Computed values

- SrMgP<sub>2</sub>O<sub>7</sub> (space group P2<sub>1</sub>/c): DFT (r2SCAN) shear modulus 43 GPa, Young's modulus of elasticity 106 GPa
- VTcGa (space group I4mm): DFT (r2SCAN) shear modulus 109 GPa, Young's modulus of elasticity 275 GPa
- Ni3CuN (space group Pm-3m): DFT (r2SCAN) maximum atomic magnetic moment μ<sub>max</sub> 0.31 Bohr magnetons, saturation magnetisation μ_0M_s 0.23 T, modulus of the electron spin polarization P(E<sub>F</sub>) 43 %, energy by which FM order is favored over the best competing order 9 meV per magnetic atom
- HfSbTe (space group C2/m): hybrid DFT (HSE06) D<sub>calc</sub> 9.56 g/cc, decomposition energy ΔE<sub>d</sub> (compound minus competing phases) 13 meV/atom
- RbRh5S8 (space group C2/m): hybrid DFT (HSE06) theoretical smallest direct gap 1.78 eV, D<sub>calc</sub> 5.41 g/cc, decomposition energy ΔE<sub>d</sub> (compound minus competing phases) -5 meV/atom
- (11-1)-oriented V<sub>5</sub>Pt surface (space group C2/m): DFT (r2SCAN) WF 3.94 eV
- Li<sub>4</sub>Ni<sub>3</sub>Mn<sub>3</sub>O<sub>12</sub> (space group P-1): r2SCAN+U D<sub>calc</sub> 4.52 g/cc, decomposition energy ΔE<sub>d</sub> (compound minus competing phases) 46 meV/atom
- Cu6Mn9O20 (space group Cm): r2SCAN+U+rVV10 heat of formation -1.56 eV atom⁻¹
- T2-MgAl<sub>2</sub>C<sub>2</sub> (space group P-3m1): hybrid DFT (HSE06) theoretical bandgap 2.50 eV
- TbMgCo4 (space group F-43m): DFT (r2SCAN) D<sub>calc</sub> 8.06 g/cc, decomposition energy ΔE<sub>d</sub> (compound minus competing phases) 24 meV/atom, DOS(E<sub>F</sub>) 1.08 per eV per atom
- (021)-oriented NbV<sub>2</sub>C surface (space group Cmcm): DFT (r2SCAN) WF 4.20 eV
- Zr<sub>4</sub>InC<sub>3</sub> (space group P6<sub>3</sub>/mmc): DFT (r2SCAN) shear modulus 115 GPa, Young's modulus of elasticity 278 GPa
- Th<sub>5</sub>PSe<sub>4</sub> (space group I4/m): DFT (r2SCAN) cell volume per atom 26.1 Å^3/atom
- PbIn2O5 (space group Cmcm): r2SCAN+rVV10 D<sub>calc</sub> 7.22 g/cc, decomposition energy ΔE<sub>d</sub> (compound minus competing phases) 59 meV/atom, crystal binding energy relative to isolated atoms 4.32 eV atom⁻¹
- VW<sub>3</sub> (space group Fm-3m): DFT (r2SCAN) cell volume per atom 15.2 Å^3/atom
- Cu<sub>2</sub>BeSnS<sub>4</sub> (space group I-42m): derived from AFQMC on cohesion (with the RPA's size correction) correlation energy contribution to cohesion 1.75 eV atom⁻¹
- ZnIn<sub>2</sub>SnO<sub>6</sub> (space group R3): AFQMC on cohesion (against r2SCAN) AFQMC correction to the cohesive energy 0.04 eV atom⁻¹
- SrAl<sub>2</sub>Se<sub>4</sub> (space group Cccm): DFT (r2SCAN) D<sub>calc</sub> 4.00 g/cc, decomposition energy ΔE<sub>d</sub> (compound minus competing phases) -80 meV/atom, crystal binding energy relative to isolated atoms 4.20 eV atom⁻¹
- YNiAl (space group P-62m): DFT (r2SCAN) heat of formation -0.59 eV atom⁻¹
- KSrP (space group Pnma): DFT (r2SCAN) magnetic moment 0.00 Bohr magnetons per atom
- BaW<sub>2</sub>O<sub>6</sub> (space group Cmcm): hybrid DFT (HSE06) HSE06 Young's modulus 218 GPa, shear modulus (HSE06) 84 GPa, volumetric elastic modulus 177.8 GPa
- MgInAlTe<sub>4</sub> (space group I-4): DD-r2SCANH with spin-orbit coupling difference between the lowest direct and fundamental band gaps (E<sub>dir</sub> − E<sub>g</sub>) in DD-r2SCANH 0.21 eV
- (100)-oriented double perovskite Ba<sub>2</sub>MgMoO<sub>6</sub> surface: DFT (r2SCAN) surface formation energy 1.17 J/m²
- Mg<sub>2</sub>Ge<sub>3</sub>O<sub>8</sub> (space group C2/m): derived from r2SCAN and from AFQMC on cohesion (with the RPA's size correction) volumetric cohesive energy from auxiliary-field quantum Monte Carlo 0.4939 eV/Å³
- RuGa<sub>2</sub> (space group Fddd): DFT (r2SCAN) cell volume per atom 14.0 Å^3/atom
- monoclinic CuMnO<sub>2</sub>: r2SCAN+U heat of formation -1.51 eV atom⁻¹
- Mo<sub>2</sub>SeS<sub>3</sub> (space group P3m1): hybrid DFT (HSE06) theoretical smallest direct gap 1.62 eV, theoretical E<sub>g</sub>^SOC 1.15 eV [observed: Mo2SeS3 (alloy, P63/mmc): optical gap = 1.79 eV (1 layer, photoluminescence)]
- ScTiO (space group P4/nmm): DFT (r2SCAN) D<sub>calc</sub> 4.51 g/cc, decomposition energy ΔE<sub>d</sub> (compound minus competing phases) 29 meV/atom, crystal binding energy relative to isolated atoms 5.97 eV atom⁻¹, DOS(E<sub>F</sub>) 0.61 per eV per atom
- Ba<sub>2</sub>SeO<sub>5</sub> (space group I4mm): DFT (r2SCAN) D<sub>calc</sub> 5.25 g/cc, decomposition energy ΔE<sub>d</sub> (compound minus competing phases) 28 meV/atom, crystal binding energy relative to isolated atoms 4.67 eV atom⁻¹
- TlGeS<sub>2</sub> (space group Pnma): r2SCAN+rVV10 shear modulus 12 GPa, Young's modulus of elasticity 31 GPa
- (01-12)-oriented V<sub>3</sub>Ru<sub>4</sub>Si surface (space group R-3m): DFT (r2SCAN) WF 3.68 eV
- PbSc<sub>3</sub>N<sub>2</sub> (space group P6<sub>3</sub>/mmc): DFT-PBEsol cell volume per atom 15.0 Å^3/atom